[r2SCAN meta-GGA] Mg3Sb2 (space group P-3m1): average volume per atom = 26.2 Å³/atom; vs experiment: volume 26.18 Å³/atom (diffraction)
[r2SCAN meta-GGA] orthorhombic Zr3TiO8 (space group Fmm2, orthorhombic): magnetic moment = 0.00 μ_B/atom
[r2SCAN meta-GGA] α-MnAs, (10-11) surface: surface formation energy = 0.94 J m-2
[G0W0 with spin-orbit coupling] rhombohedral NaYO2 (space group R-3m, rhombohedral): computed E_g = 6.88 eV
[r2SCAN meta-GGA] orthorhombic Co3Al2Ge2 (space group Immm, orthorhombic), (0 1 0) surface: work function = 4.62 eV
[r2SCAN meta-GGA] half-Heusler LiMgSb (space group F-43m, cubic): average volume per atom = 24.1 Å³/atom
[HSE06 hybrid DFT] chalcopyrite CuGaSe2: computed smallest direct gap = 1.35 eV, bandgap calculated with spin–orbit coupling (SOC) = 1.29 eV; vs experiment: band gap 1.64 eV, band gap 1.7 eV (chalcopyrite, 298 K)
[r2SCAN meta-GGA] hexagonal FeAl6Ge2 (space group P-62m, hexagonal): average volume per atom = 15.8 Å³/atom
[r2SCAN meta-GGA] cubic ThMg2 (space group Fd-3m, cubic): crystal density = 5.95 g/cm3, formation energy ΔE_cp relative to the most competing phases = 4 meV atom⁻¹, cohesive energy (E_coh) = 3.12 eV per atom, density of states at the Fermi energy = 0.84 per eV per atom
[r2SCAN meta-GGA] monoclinic SrZnSn2 (space group P2_1/m, monoclinic): magnetic moment = 0.00 μ_B/atom
[rev-vdW-DF2] trigonal PtThSe2 (space group P3m1, trigonal): computed E_g = 0.00 eV
[r2SCAN meta-GGA] monoclinic NaTlO (space group C2/m, monoclinic): computed E_g = 1.03 eV
[HSE06 hybrid DFT] rhombohedral TlSbTe2 (space group R-3m, rhombohedral): computed smallest direct gap = 0.42 eV
[r2SCAN meta-GGA] orthorhombic VNiAs (space group Pnma, orthorhombic): crystal density = 7.72 g/cm3, formation energy ΔE_cp relative to the most competing phases = -22 meV atom⁻¹, cohesive energy (E_coh) = 4.57 eV per atom, density of states at the Fermi energy = 0.41 per eV per atom
[derived from the RPA on a second structure type (on r²SCAN's orbitals)] cubic SrPo (space group Fm-3m, cubic): abs(E_RPA − E_RPA(zinc blende)) = 356 meV atom⁻¹
[r2SCAN meta-GGA] rutile-type CoF2, (2 1 0) surface (remark: may be polar): surface formation energy = 0.81 J m-2
[r2SCAN meta-GGA] tetragonal HfCuGeAs (space group P4/nmm, tetragonal), (1 1 3) surface: work function = 4.61 eV
[r2SCAN meta-GGA] YMoFe11 (space group Imm2), (130) surface: surface formation energy = 2.31 J m-2
[r²SCAN+U] orthorhombic Li2MnSi2O6 (space group Fdd2, orthorhombic): largest site-resolved magnetic moment = 4.04 Bohr magnetons, saturation magnetisation μ_0M_s = 0.00 T, energy of the lowest non-ferromagnetic order relative to the ferromagnetic state = -3 meV per magnetic atom
[r²SCAN+U] popovite (Cu5O2(AsO4)2): formation energy from the elements = -1.08 eV per atom
[r2SCAN meta-GGA] orthorhombic Na2MgBr4 (space group Cmmm, orthorhombic): formation energy from the elements = -1.76 eV per atom
[r²SCAN+U] monoclinic InVO2 (space group C2/m, monoclinic): crystal density = 6.32 g/cm3, formation energy ΔE_cp relative to the most competing phases = 47 meV atom⁻¹, density of states at the Fermi energy = 0.05 per eV per atom
[r2SCAN meta-GGA] Zr4MoC5 (space group R-3m): shear modulus G = 178.9 GPa, Young's modulus = 434 GPa
[r2SCAN meta-GGA] α-CdCrO4: formation energy from the elements = -1.71 eV per atom
[r2SCAN meta-GGA] orthorhombic Sr2PtAgSn2 (space group Pmc2_1, orthorhombic): average volume per atom = 25.7 Å³/atom
[r²SCAN+rVV10] rock-salt NaCl, (2 1 0) surface: surface formation energy = 0.40 J m-2; vs experiment: NaCl (Fm-3m): surface energy 0.3 J/m² (in air, splitting)
[DFT (PBEsol)] HfZr5N6 (space group P63/mcm): computed E_g = 0.00 eV
[r2SCAN meta-GGA] rhombohedral Sr2LaIrO6 (space group R-3, rhombohedral): K_0 = 130 GPa
[r²SCAN+rVV10] orthorhombic Sb4Se3S3 (space group Pmc2_1, orthorhombic): K_0 = 25 GPa
[r2SCAN meta-GGA] θ-Ni2Si (space group P6_3/mmc, hexagonal), (10-13) surface, no spin: surface formation energy = 1.99 J m-2
[r2SCAN meta-GGA] tetragonal V4Mo3Al (space group P4/mmm, tetragonal): computed E_g = 0.00 eV
[HSE06 hybrid DFT] rhombohedral TlAgO2 (space group R-3m, rhombohedral): computed smallest direct gap = 0.74 eV